- cotunnite-type barium chloride, neutral v(Cl) center (3-fold site), 24-atom cell: HSE06@PBE calculated largest energy gap near the Fermi level 4.807 eV, calculated highest occupied to lowest unoccupied eigenvalue gap 0.888 eV, net spin magnetization integrated over the cell 1 μB, maximum local spin moment 0.019 μB
- cubic Ba2ZrSnO6 (space group Fm-3m, #225), neutral Sn(Zr) center, 40-atom cell: HSE06@PBE calculated largest energy gap near the Fermi level 4.614 eV, calculated highest occupied to lowest unoccupied eigenvalue gap 4.614 eV; vs measured: undoped BaZr0.5Sn0.5O3 (alloy, Pm-3m): band gap 4.2 eV (UV-vis diffuse reflectance at room temperature)
- AgP2BiS6, Si substituting for P (site 1 of 2) in a sheet, 1 in 6: r²SCAN (remark: doubtful: the moment doesn't fit the electron count, so bands are partly filled on this k-mesh) calculated largest energy gap near the Fermi level 1.956 eV, calculated highest occupied to lowest unoccupied eigenvalue gap 0.000 eV
- rhombohedral Sb2Se2Te (space group R3m, #160), I(Te) center, under -1% of biaxial strain in the (0001) plane, 14.3% I: LDA calculated largest energy gap near the Fermi level 0.361 eV, calculated highest occupied to lowest unoccupied eigenvalue gap 0.000 eV
- NaScO2 (space group R-3m), Zn substituting for Na, under +4.5% of biaxial strain in the (0001) plane, 1 in 7: PBE calculated largest energy gap near the Fermi level 2.463 eV, calculated highest occupied to lowest unoccupied eigenvalue gap 0.000 eV
- orthorhombic BaLaGaO4 (space group P212121, #19), Cd(Ga) center, 1 in 4: HSE06@PBE calculated largest energy gap near the Fermi level 3.767 eV, calculated highest occupied to lowest unoccupied eigenvalue gap 0.853 eV, net spin magnetization integrated over the cell 1 μB, maximum local spin moment 0.159 μB
- tetragonal KLiTe (space group P4/nmm, #129), under +1.5% of biaxial strain in the (001) plane: HSE06 calculated largest energy gap near the Fermi level 3.337 eV, calculated highest occupied to lowest unoccupied eigenvalue gap 3.337 eV
- NaCl-type strontium telluride, Hg(Sr) center, 1 in 16: r²SCAN calculated largest energy gap near the Fermi level 1.048 eV, calculated highest occupied to lowest unoccupied eigenvalue gap 0.866 eV; vs measured: undoped SrTe (Fm-3m): smallest direct gap 3.6 eV (optical spectroscopy)
- As2Se3, neutral Se-on-As antisite in a sheet, 30-atom cell: HSE06@PBE (remark: doubtful) calculated largest energy gap near the Fermi level 1.137 eV
- monoclinic GeSi13 (space group Cm, #8): PBEsol calculated largest energy gap near the Fermi level 0.486 eV, calculated highest occupied to lowest unoccupied eigenvalue gap 0.486 eV
- orthorhombic WMoSSe3 (space group Pmn21, #31): PBEsol calculated largest energy gap near the Fermi level 0.746 eV, calculated highest occupied to lowest unoccupied eigenvalue gap 0.746 eV
- rhombohedral MgZn4O5 (space group R3m, #160), neutral v(O) center (site 2 of 5), 30-atom cell: HSE06 calculated largest energy gap near the Fermi level 1.725 eV, calculated highest occupied to lowest unoccupied eigenvalue gap 1.725 eV; vs measured: Mg0.2Zn0.8O (wurtzite, P63mc): band gap 3.58 eV (film, 300 K, UV-Vis transmittance and reflectance)